DFT results

With PBEsol, we obtain for a neutral N monovacancy (site 2 of 3) in Al2B3N5 (#5) (30-atom cell, from the pure elements) (remark: doubtful) a formation energy E_f of 5.23 eV. Calculations on In-site Sn in CsAg2In2As3 (#115) (under -0.75% of biaxial strain in the (001) plane, 25% Sn) with RPBE+D3 yield a calculated energy of the lowest unoccupied state relative to the highest occupied state of 0.000 eV. With WC, we obtain for the (10-10) surface of wurtzite ZnO (P63mc) (11.2 Å film) an ionisation energy of 5.84 eV. In the lab, the (10-10) surface of ZnO (P63mc) shows an ionisation energy of 7.82 eV ((10-10) face). With PBE, we obtain for a (010)-oriented surface of NiAuSn8 (#21) (11.6 Å film) (remark: doubtful) an electronic density of states near the Fermi level (within about 0.2 eV) of 0.476 states/eV per atom.